| crystal | symmetry | system | lab value | functional | result |
|---|---|---|---|---|---|
| pyrite-type GeN₂ | - | - | - | QSGW with the vertex | band gap by QSGW with the vertex 4.26 eV; least direct gap by QSGW with the vertex 4.73 eV |
| Sr₂Ga₂TaSbO₁₀ (112̄) surface | P2/c, No. 13 | - | - | DFT (r2SCAN) | surface energy 1.3 J/m² |
| VRh | Cmmm, No. 65 | - | - | DFT (r2SCAN) | magnetic moment 0.0 μB per atom |
| LiZrIn6 | P4/mmm | - | - | Meep, on r²SCAN | wire-grid extinction ratio at 193 nm 5.0 dB; wire-grid transmittance at 193 nm 27 % |
| Ca₂Ni₇ | R3̄m, No. 166 | - | - | DFT (r2SCAN) | shear modulus 59 GPa; Young's modulus 153 GPa |
| rhombohedral CaUO₄ | - | - | density = 7.45 g/cm³ | hybrid DFT (HSE06) | theoretical least direct gap 4.22 eV; theoretical band gap with spin-orbit coupling 3.70 eV; density 7.52 g/cm³; energy above competing phases -69 meV/atom |
| Sn₃WO₆ | C2/c, No. 15 | gap: HSE06, wavelength: 405, thickness: 500 | - | r²SCAN with spin-orbit coupling, by independent particles and with the shift to HSE06's gap | spread of the onset of absorption between polarisations with spin-orbit coupling 0.13 eV; absorption coefficient at 405 nm with spin-orbit coupling 10.57 per μm; limiting solar efficiency of a film 500 nm thick with spin-orbit coupling 8.6 %; electronic permittivity by independent particles with spin-orbit coupling 5.63 |
| Sc₃Te₂Se₂ | C2/m, No. 12 | - | - | r²SCAN+rVV10 | density 5.19 g/cm³; energy above competing phases 15 meV/atom; cohesive energy 5.00 eV/atom; states at Fermi level 0.32 per eV per atom |
| Ca₈Fe₃N₈ | C2/m, No. 12 | - | - | DFT (r2SCAN) | bulk modulus 83 GPa |
| antiperovskite Ca₃SnO | Pm3̄m, No. 221 | - | volume = 22.59 Å³/atom (diffraction) | hybrid DFT (HSE06) | volume 22 Å³ per atom |
| Cu2ZnSiTe4 | I-4 | - | - | HSE06 with independent particles, at long wavelengths | long-wave birefringence by independent particles on HSE06's bands 0.006; long-wave refractive index by independent particles on HSE06's bands 2.96 |
| rock-salt VC | Fm-3m | - | density = 5.77 g/cm³ (specific gravity), cohesive energy = 6.93 eV per atom (NaCl type) | DFT (r2SCAN) | density 5.87 g/cm³; energy above competing phases 72 meV/atom; cohesive energy 6.68 eV/atom; states at Fermi level 0.54 per eV per atom |